compound & space group & method & V/N [A^3/atom] & lab value \\
\hline
monoclinic Nb$_3$Ti & P2/m, No. 10 & r2SCAN & 17.8 & - \\
tetragonal InNaSb$_2$ & P$\bar{4}$2$_1$m, No. 113 & r2SCAN+rVV10 & 35.3 & - \\
monoclinic Cs$_2$I$_4$O$_{11}$ & P2$_1$, No. 4 & HSE06 & 19.7 & Cs2I4O11 (P21/c): volume 19.29 Å³/atom (293 K, diffraction) \\
monoclinic PtGe$_2$S & P2$_1$/c, No. 14 & r2SCAN & 19.2 & - \\
cubic CdTe$_2$ & Pa$\bar{3}$, No. 205 & r2SCAN & 31.4 & - \\
orthorhombic V$_2$TiO$_6$ & Amm2, No. 38 & r2SCAN+U & 10.1 & - \\
monoclinic TaAsP & C2/m, No. 12 & r2SCAN & 17.1 & - \\
orthorhombic PtRh$_3$Y$_3$LaSbTe$_3$ & Amm2, No. 38 & r2SCAN & 23.9 & - \\
LiCu4Sn & F-43m & r2SCAN & 13.8 & - \\
orthorhombic TiMgO$_2$F$_2$ & Cmmm, No. 65 & r2SCAN & 10.7 & - \\
monoclinic YTb$_5$N$_4$ & Cm, No. 8 & r2SCAN & 18.5 & - \\
SrGe3Si4 & P-3m1 & r2SCAN & 22.6 & - \\